Simulation summary

alpha-rhombohedral boron, substitutional beryllium (6-fold site), 1 of 48 replaced
functional: GW (G0W0 from r2SCAN)
calculated largest spacing between adjacent energy levels near the Fermi level: 1.172 eV
calculated HOMO-LUMO energy gap ΔE_HL: 0.361 eV
experimental value: undoped B (phase not stated): band gap = 1.5 eV (0 K)

Cd3SeTe2 (P63mc, No. 186)
functional: HISS
calculated largest spacing between adjacent energy levels near the Fermi level: 1.457 eV
calculated HOMO-LUMO energy gap ΔE_HL: 1.457 eV

Ga3In3PAs5 (Pm, No. 6), germanium substituting for indium (next to 2 As and 2 P), 1 of 6 replaced
functional: HSE06
calculated largest spacing between adjacent energy levels near the Fermi level: 0.411 eV
calculated HOMO-LUMO energy gap ΔE_HL: 0.000 eV

Ag2GeSTe2 (Cm), Mg substituting for Ag, 1 in 12
functional: HSE06
calculated largest spacing between adjacent energy levels near the Fermi level: 0.356 eV
calculated HOMO-LUMO energy gap ΔE_HL: 0.000 eV

BiGdO3 (Cm, No. 8), nitrogen substituting for oxygen (site 4 of 4), with 8.33% nitrogen
functional: HSE06
remark: doubtful
calculated largest spacing between adjacent energy levels near the Fermi level: 2.505 eV
experimental value: undoped BiGdO3 (fluorite-type cubic, Fm-3m): band gap = 2.25 eV (powder, UV-Vis diffuse reflectance)

ZrCl2I2 (P2/c, No. 13), neutral copper in an interstitial position, 30 atoms/cell
functional: HSE06+D3(BJ)
remark: doubtful
calculated largest spacing between adjacent energy levels near the Fermi level: 2.091 eV
total spin magnetic moment of the cell: 1 μ_B

ZrCuCsSe3 (Cmcm, No. 63)
functional: HSE06
calculated largest spacing between adjacent energy levels near the Fermi level: 1.063 eV
calculated HOMO-LUMO energy gap ΔE_HL: 1.063 eV

YScInN3 (P2/m), C substituting for N (next to 3 In, 1 Sc and 2 Y), 1 in 12
functional: PBEsol
calculated largest spacing between adjacent energy levels near the Fermi level: 0.808 eV
calculated HOMO-LUMO energy gap ΔE_HL: 0.000 eV

MgLi2Si (F-43m, No. 216), lead substituting for lithium (next to 4 Li and 4 Si), 1 of 32 replaced
functional: mBJ
calculated largest spacing between adjacent energy levels near the Fermi level: 0.369 eV
calculated HOMO-LUMO energy gap ΔE_HL: 0.000 eV

RuLaBa2O6 (P-1, No. 2)
functional: HSE06
remark: not the ground state
calculated largest spacing between adjacent energy levels near the Fermi level: 2.230 eV
calculated HOMO-LUMO energy gap ΔE_HL: 2.230 eV
maximum atom-resolved spin moment: 1.903 μ_B
experimental value: ordered moment = 1.96 μB (powder, for Ru, neutron diffraction)

alpha-silver gallium oxide (R-3m, No. 166)
functional: mBJ
calculated largest spacing between adjacent energy levels near the Fermi level: 1.706 eV
calculated HOMO-LUMO energy gap ΔE_HL: 1.706 eV
experimental value: band gap = 2.5 eV (3-layer polytype, powder, diffuse reflectance)

V2Co2MgO8 (C2/m, No. 12), tin substituting for vanadium, 1 of 4 replaced
functional: HSE06
remark: doubtful
calculated largest spacing between adjacent energy levels near the Fermi level: 1.354 eV

GeClBr (Pmn21, No. 31)
functional: DSH
calculated largest spacing between adjacent energy levels near the Fermi level: 3.360 eV
calculated HOMO-LUMO energy gap ΔE_HL: 3.360 eV

Ga2In2P3As (P3m1, No. 156), neutral arsenic-on-phosphorus antisite (site 4 of 6), 48 atoms/cell
functional: DD-RSH-CAM
calculated largest spacing between adjacent energy levels near the Fermi level: 0.976 eV
calculated HOMO-LUMO energy gap ΔE_HL: 0.976 eV

chalcopyrite ZnGeP2 (I-42d)
functional: LC-ωPBE
calculated largest spacing between adjacent energy levels near the Fermi level: 6.278 eV
calculated HOMO-LUMO energy gap ΔE_HL: 6.278 eV
experimental value: band gap = 2.2 eV (chalcopyrite, 0 K, direct)

cuprous oxide (Pn-3m, No. 224)
functional: optB86b-vdW
calculated largest spacing between adjacent energy levels near the Fermi level: 0.609 eV
calculated HOMO-LUMO energy gap ΔE_HL: 0.609 eV
experimental value: band gap = 2.1 eV (298 K)

Cs2V5O13 (I4mm)
functional: PBEsol
remark: doubtful: the moment doesn't fit the electron count, so bands are partly filled on this k-mesh
calculated largest spacing between adjacent energy levels near the Fermi level: 1.990 eV
calculated HOMO-LUMO energy gap ΔE_HL: 0.000 eV

niobium pentoxide (P-1, No. 2)
functional: LDA
calculated largest spacing between adjacent energy levels near the Fermi level: 2.191 eV
calculated HOMO-LUMO energy gap ΔE_HL: 2.191 eV
experimental value: Nb2O5 (phase not stated): band gap = 3.4 eV (approximate)

ScCuSnS3 (Cmc21), neutral S vacancy (next to 1 Cu, 2 Sc and 1 Sn), 36-atom cell
functional: PBEsol
calculated largest spacing between adjacent energy levels near the Fermi level: 0.497 eV
calculated HOMO-LUMO energy gap ΔE_HL: 0.497 eV

TiHfMg2N4 (P2/m, No. 10), niobium substituting for hafnium, 1 of 4 replaced
functional: HSE06
calculated largest spacing between adjacent energy levels near the Fermi level: 1.286 eV
calculated HOMO-LUMO energy gap ΔE_HL: 0.000 eV

NaCsSe (P4/nmm, No. 129), neutral selenium self-interstitial, 24 atoms/cell
functional: DD-PBE0
calculated largest spacing between adjacent energy levels near the Fermi level: 3.743 eV
calculated HOMO-LUMO energy gap ΔE_HL: 3.743 eV

ordered Sc0.875Al0.125N (P2/m, No. 10), neutral scandium monovacancy (site 2 of 5), 32 atoms/cell
functional: PBEsol
calculated largest spacing between adjacent energy levels near the Fermi level: 0.435 eV
calculated HOMO-LUMO energy gap ΔE_HL: 0.000 eV

Al2BP3 (Cm, No. 8), silicon substituting for aluminum (site 1 of 4), 1 of 24 replaced
functional: rev-vdW-DF2
calculated largest spacing between adjacent energy levels near the Fermi level: 1.004 eV
calculated HOMO-LUMO energy gap ΔE_HL: 0.000 eV

palmierite-type barium orthovanadate, phosphorus substituting for oxygen (5-fold site), with 3.12% phosphorus
functional: vdW-DF-C09
remark: doubtful
calculated largest spacing between adjacent energy levels near the Fermi level: 1.734 eV
experimental value: undoped Ba3V2O8 (R-3m): band gap = 3.57 eV (powder, UV-vis diffuse reflectance)

Fe2K2Rb4O5 (Cm, No. 8), indium substituting for iron (site 1 of 2), 1 of 4 replaced
functional: DSH
remark: doubtful
calculated largest spacing between adjacent energy levels near the Fermi level: 1.400 eV

aluminum tetraoxycarbide (Cmc21, No. 36)
functional: RS-DDH
calculated largest spacing between adjacent energy levels near the Fermi level: 6.426 eV
calculated HOMO-LUMO energy gap ΔE_HL: 6.426 eV

Ca2SnO4 (Pbam), Au substituting for Sn, 1 in 4
functional: r2SCANh
remark: doubtful
calculated largest spacing between adjacent energy levels near the Fermi level: 1.434 eV
experimental value: undoped Ca2SnO4 (Pbam): band gap = 5.05 eV

ZnBeTe2 (Cm, No. 8), copper substituting for zinc (site 2 of 2), 1 of 8 replaced
functional: r2SCAN
calculated largest spacing between adjacent energy levels near the Fermi level: 2.161 eV
calculated HOMO-LUMO energy gap ΔE_HL: 0.000 eV

MgAg2GeS4 (Pmn21), Si substituting for Ge, 1 in 4
functional: HSE06
calculated largest spacing between adjacent energy levels near the Fermi level: 2.353 eV
calculated HOMO-LUMO energy gap ΔE_HL: 2.353 eV

MnMg5S6 (C2/m, No. 12), iron substituting for manganese, 1 of 4 replaced
functional: HSE06
calculated largest spacing between adjacent energy levels near the Fermi level: 3.055 eV
calculated HOMO-LUMO energy gap ΔE_HL: 3.055 eV
total spin magnetic moment of the cell: 19 μ_B
maximum atom-resolved spin moment: 4.568 μ_B

Cd4SSe3 (Amm2)
functional: HSE06
calculated largest spacing between adjacent energy levels near the Fermi level: 1.555 eV
calculated HOMO-LUMO energy gap ΔE_HL: 1.555 eV

AgV2O6 (P-1, No. 2)
functional: MS1
calculated largest spacing between adjacent energy levels near the Fermi level: 0.988 eV
calculated HOMO-LUMO energy gap ΔE_HL: 0.677 eV